Computed values

Calculations on orthorhombic GaAlB2N4 (space group Amm2, orthorhombic) (-0.75% biaxial strain in the (001) plane) with rMGGAC yield a calculated lowest direct bandgap of 4.022 eV.

With r2SCAN meta-GGA, we obtain for Nb5VMo2 (space group C2) (-4.5% uniaxial strain along [100]) a mean atomic volume of 16.7 Å³/atom.

With DFT-LDA, we obtain for orthorhombic InAlPAs (space group P222_1, orthorhombic) a ΔH_f of -0.37 eV per atom.

Calculations on monoclinic Bi2Te2Se (space group Cm, monoclinic) with DFT-LDA (remark: doubtful: it includes the strain energy of another functional's geometry) yield an alloy formation enthalpy from the R-3m parent compounds Bi2Te3 and Bi2Se3 of 10.36 meV/atom.

Calculations on monoclinic Cu2Ga2Se3S (space group C2, monoclinic) with B3LYP (remark: doubtful: it includes the strain energy of another functional's geometry) yield an alloy formation enthalpy from the I-42d parent compounds CuGaSe2 and CuGaS2 of 5.275 meV/atom.

With PET-OMat-S (machine-learned potential), we obtain for trigonal TaWV2C4 (tantalum tungsten vanadium carbide) (space group P3m1, trigonal) a mean atomic volume of 10.2 Å³/atom.

With MACE-MPA-0 (machine-learned potential), we obtain for FeB-type HfSi (+1% biaxial strain in the (100) plane) (remark: without LO-TO splitting) a highest phonon wavenumber at q = 0 (without LO–TO splitting) of 339 cm-1.

Calculations on Al4NP2As (space group Pm) with GFN1-xTB (tight binding) (remark: without LO-TO splitting) yield a highest phonon wavenumber at q = 0 (without LO–TO splitting) of 459 cm-1.

Calculations on orthorhombic SrPbHf2O6 (strontium lead hafnium oxide) (space group Imm2, orthorhombic) with GGA-PBEsol (remark: without LO-TO splitting) yield a highest phonon wavenumber at q = 0 (without LO–TO splitting) of 801 cm-1.

Calculations on epsilon-Cu3Sn (space group Pmmn, orthorhombic) (-3.6% biaxial strain in the (010) plane) with MACE-MPA-0 (machine-learned potential) yield a mean atomic volume of 14.1 Å³/atom. In experiments on unstrained Cu3Sn (Pmmn), the volume is 14.05 Å³/atom (diffraction).

With r2SCAN meta-GGA, we obtain for cubic AlTe (aluminum telluride) (space group Fm-3m, cubic) a mean atomic volume of 25.0 Å³/atom.

With r2SCAN meta-GGA, we obtain for η-Hf3N2 (space group R-3m) a phonon-limited basal-plane resistivity at 300 K of 36.87 micro-ohm cm, a ρ_ph(300 K) along c of 20.32 micro-ohm cm, an electron-phonon coupling parameter of 0.322 and a 300 K electron mean free path of 7.344 nm.

With r2SCAN meta-GGA, we obtain for tetragonal TiAlC2 (titanium aluminum carbide) (space group P4/mmm, tetragonal) (on the lattice of HfAlC2) an average distance from each atom to its closest neighbor of 2.230 Å and a mean Ti-site bond distance (CN = 6) of 2.252 Å.

Calculations on hexagonal W2RhC (tungsten rhodium carbide) (space group P6_3/mmc, hexagonal) with MACE-MPA-0 (machine-learned potential) yield a ΔH_f of -0.06 eV per atom.

With r2SCAN meta-GGA, we obtain for monoclinic MgAs2O6 (space group C2/m, monoclinic) a mass density of 4.047 g cm⁻³, an average distance from each atom to its closest neighbor of 1.719 Å, an a-axis length of 9.724 Å, a b-axis length of 3.698 Å, a lattice parameter c of 6.292 Å and a β angle of the conventional unit cell of 101.5 deg.

Calculations on monoclinic CoAgTe4 (cobalt silver telluride) (space group P2/m, monoclinic) with r2SCAN meta-GGA yield a density of states within about 0.4 eV of the Fermi energy of 0.406 states/eV per atom and a maximum zone-centre vibrational frequency of the computational cell of 238.2 cm-1.

Calculations on orthorhombic CsPbBr3 (space group Pnma, orthorhombic) (+1.6% uniaxial strain along [001], other dimensions held) with HSE06 hybrid DFT yield a calculated lowest direct bandgap of 3.892 eV.

Calculations on rhombohedral BaSrInRh3O8 (space group R3m, rhombohedral) with mBEEF (remark: doubtful: the cell and its end members may not have kept one structure) yield an alloy formation enthalpy from the R3m parent compounds Sr2InRh3O8 and Ba2InRh3O8 of 11.33 meV/atom.

With OFR2, we obtain for cubic IrRhCdIn intermetallic (space group F-43m, cubic) a ΔH_f of -0.14 eV per atom.

With PET-OMAD-S (machine-learned potential), we obtain for monoclinic ZrS2 (zirconium sulfide) (space group C2/m, monoclinic) (remark: without LO-TO splitting) a highest phonon wavenumber at q = 0 (without LO–TO splitting) of 396 cm-1. As measured, ZrS2 (1T trigonal, P-3m1) has a highest zone-centre phonon of 334 cm⁻¹ (300 K, micro-Raman spectroscopy).

With r2SCAN meta-GGA, we obtain for Cr3N2 (space group R-3m) (-2.4% uniaxial strain along [1-100], other dimensions held) (remark: without LO-TO splitting) a highest phonon wavenumber at q = 0 (without LO–TO splitting) of 652 cm-1.

With MACE-MPA-0 (machine-learned potential), we obtain for tetragonal Y2RuAgC (yttrium ruthenium silver carbide) (space group P4/mmm, tetragonal) a mean atomic volume of 19.8 Å³/atom.

With rev-vdW-DF2, we obtain for orthorhombic Cs4Ag2PAs (space group Amm2, orthorhombic) a mean atomic volume of 36.1 Å³/atom.

Calculations on hexagonal La3NiAl5 intermetallic (space group P-62m, hexagonal) with DFT-LDA yield a ΔH_f of -0.43 eV per atom.

Calculations on monoclinic Lu2BiPO8 (space group C2, monoclinic) with HISS yield a calculated lowest direct bandgap of 4.062 eV.

With GGA-PBEsol, we obtain for tetragonal AgInSn intermetallic (space group I4mm, tetragonal) a ΔH_f of 0.01 eV per atom.

With MACE-MPA-0 (machine-learned potential), we obtain for tetragonal LaPtIn3 intermetallic (space group I4mm, tetragonal) a ΔH_f of -0.61 eV per atom.

Calculations on rhombohedral Sr2MgAg intermetallic (space group R3m, rhombohedral) with PET-OMat-S (machine-learned potential) yield a ΔH_f of -0.14 eV per atom.

With WC, we obtain for tetragonal MgZn2Se3 (magnesium zinc selenide) (space group I-4m2, tetragonal) (-3% biaxial strain in the (001) plane, other dimensions held) an energy relative to the unstrained structure of 19.75 meV/atom and an average of the two in-plane principal stresses (tension taken as positive) of -4.353 GPa.

Calculations on Ca3GaO (space group Pm-3m) (+0.8% biaxial strain in the (001) plane) with r2SCAN+rVV10 (remark: doubtful: the k-mesh, or the interpolation on it, may be too coarse) yield a mean atomic volume of 21.9 Å³/atom.

With GGA-PBEsol, we obtain for Rb2CrBr4 (space group I4/mmm) (remark: without LO-TO splitting) a highest phonon wavenumber at q = 0 (without LO–TO splitting) of 221 cm-1.

With HSE06 hybrid DFT, we obtain for tetragonal Cs2Rb2OIBr (space group I4mm, tetragonal) a calculated band gap E_g of 2.21 eV.